Computed values

Ag5 Cd1 Mg4 (P4/mmm), (110)-oriented surface, 9.5 Å thick by GGA-PBE => computed E_gap 0.00 eV
K4 Mn1 Te4 Zn1 (I222) by HSE => computed E_gap 2.69 eV
Cd1 Mg1 S1 Se1 (R3m) by HSE06@PBE => computed E_gap 2.49 eV
Ba2 In1 Se5 Y1 (Cmc21) by HSE => computed E_gap 2.09 eV; vs expt.: band gap = 2.31 eV (powder, diffuse reflectance)
rhombohedral BiAlO3 (R3c), (11-20) surface, 10.7 Å film by HSE06@PBE => computed E_gap 3.30 eV
Pt2 Si1 (I4/mmm) by rev-vdW-DF2 => computed E_gap 0.00 eV
O7 Sc2 Si1 Ti1 (Cm), (010)-oriented surface, 4.3 Å thick by r²SCAN => computed E_gap 3.70 eV
gamma-TiCu, (100)-oriented surface, 7.8 Å thick by PW91 => computed E_gap 0.00 eV
Li1 Na3 O2 (Ibam) by HSE06@PBE => computed E_gap 2.10 eV
Au3 Co1 (Pm-3m) by GGA-PBE (remark: not the ground state) => computed E_gap 0.00 eV
Ag6AsPS8 (Pm) by HSE06@PBE => computed E_gap 1.68 eV
Cs1 I3 (Pnma) by r²SCAN => computed E_gap 2.11 eV; vs expt.: band gap = 1.79 eV (single crystal)
Janus PtSSe (P3m1), nanosheet, layer count 2 by DFT-LDA => computed E_gap 0.37 eV
Al1 As3 Ga2 (P3m1), (11-20)-oriented surface, 10.2 Å thick by HSE06@PBE => computed E_gap 1.43 eV
As3 Ga1 In2 (P3m1), (11-20)-oriented surface, 6.3 Å thick by PBE+D3(BJ) => computed E_gap 0.37 eV
As4 Ga1 In3 (R3m), (11-20)-oriented surface, 4.3 Å thick by HSE06+D3(BJ)-ATM => computed E_gap 2.12 eV; vs expt.: bulk As4 Ga1 In3 (alloy, F-43m): band gap = 0.57 eV (13 K, photoluminescence)
HfMoP2 (Imm2), (010) surface, 6.8 Å film by GGA-PBE => computed E_gap 0.00 eV
cuprite (Cu2O), (111)-oriented surface, 12.2 Å thick by DFT-LDA => computed E_gap 0.53 eV; vs expt.: bulk Cu2O (cuprite, Pn-3m): band gap = 2.0 eV
Al1 Ga1 N2 (P3m1) by HSE06@PBE => computed E_gap 4.22 eV
Al4 Mo1 Ru1 (Cmmm), (100)-oriented surface, 9.1 Å thick by r2SCAN+rVV10 => computed E_gap 0.00 eV
Co9 Cu1 (Amm2), (010)-oriented surface, 12.5 Å thick by GGA-PBE => computed E_gap 0.00 eV
rock-salt ScP (Fm-3m), (110)-oriented surface, 11.3 Å thick by GGA-PBE => computed E_gap 0.00 eV; vs expt.: bulk ScP (Fm-3m): band gap = 1.1 eV
As1 Ge1 Mg1 P1 (I212121) by HSE => computed E_gap 1.83 eV
Al2 In3 P5 (R3m), (11-20)-oriented surface, 4.1 Å thick by GGA-PBE => computed E_gap 2.04 eV; vs expt.: Al2 In3 P5 (alloy, P63mc): band gap = 2.23 eV (nanostructure, 300 K, photoluminescence)
W2MoS3Se3 (Cm), sheet, 2 layers by PBE+D3(BJ) => computed E_gap 1.18 eV
C1 K1 O2 (Pbam), (010)-oriented surface, 11.1 Å thick by GGA-PBE => computed E_gap 0.00 eV
O9 Pb3 Ti1 Zr2 (P3m1) by HSE => computed E_gap 4.14 eV
monoclinic GaAlO3 (C2/m), (110) surface, 5.8 Å film by GGA-PBE => computed E_gap 3.07 eV; vs expt.: GaAlO3 (alloy, R-3c): band gap = 6.45 eV (film, XPS energy-loss onset)
orthorhombic SnSe (Pnma), nanosheet, layer count 2 by HSE06@PBE (remark: doubtful) => computed E_gap 1.24 eV; vs expt.: SnSe (alpha phase monolayer, staggered black-phosphorus type, Pnma): band gap = 2.12 eV (monolayer, film, 4.2 K, scanning tunneling spectroscopy)
Hf1 S3 (P21/m), nanosheet, 1 layer thick by vdW-DF2 => computed E_gap 1.18 eV; vs expt.: bulk Hf1 S3 (ZrSe3 type, P21/m): optical gap = 2.8 eV (optical absorption)
B3 In1 Sc9 Sn2 (P-3m1) by TPSS => computed E_gap 0.00 eV
TiMo3S6Se2 (Cm) by PBE+D3(BJ) => computed E_gap 0.00 eV